{"formula": "silver subfluoride (Ag2F)", "xc": "r2SCAN+rVV10", "cell volume per atom [A^3/atom]": 14, "observed": "volume = 14.56 Å³/atom (diffraction)"}
{"formula": "ThNiSn", "sg": "F-43m", "xc": "r2SCAN meta-GGA", "cell volume per atom [A^3/atom]": 24, "observed": "volume = 23.35 Å³/atom (diffraction)"}
{"formula": "rhombohedral ordered Sc0.5Ga0.5N", "sg": "R3m", "xc": "HSE06+D3", "E_form [eV per atom]": -1.1}
{"formula": "tetragonal Ba3 I2 In2 O5", "sg": "I4/mmm", "xc": "r2SCAN+rVV10", "cell volume per atom [A^3/atom]": 22}
{"formula": "Al in the face-centred cubic structure", "xc": "DFT (PBE)", "average surface energy [J/m2]": 0.894}
{"formula": "tetragonal Ba2 I2 Pt2 Zn1", "sg": "I4/mmm", "xc": "r2SCAN+rVV10", "cell volume per atom [A^3/atom]": 31}
{"formula": "monoclinic S3 Sn2 Tl2", "sg": "C2/c", "xc": "HSE06 hybrid DFT", "calculated direct band gap [eV]": 1.37}
{"formula": "tetragonal Ba1 Os1 P2 Re1", "sg": "I-4m2", "case": "(001) face, terminated at a different atomic plane", "xc": "r2SCAN meta-GGA", "surface energy σ [J/m2]": 1.0}
{"formula": "Ba2AlGe", "sg": "Pmmn", "xc": "r2SCAN+rVV10", "magnetization M [μ_B/atom]": 0.2}
{"formula": "tetragonal NaAlH4", "xc": "r2SCAN meta-GGA", "magnetization M [μ_B/atom]": 0.0}
{"formula": "rhombohedral Pd2 Pt7 Te8", "sg": "R3m", "xc": "r2SCAN+rVV10", "calculated density [g cm⁻³]": 11.34, "E_coh [eV per atom]": 4.57, "Fermi-level density of states [per eV per atom]": 0.466}
{"formula": "W2O5Cl2", "sg": "Fmm2", "case": "(100) surface", "xc": "HSE06, with the vacuum from r2SCAN+rVV10", "ionisation potential at the HSE06 level [eV]": 8.99, "hybrid-functional (HSE06) electron affinity at the most stable facet [eV]": 5.78}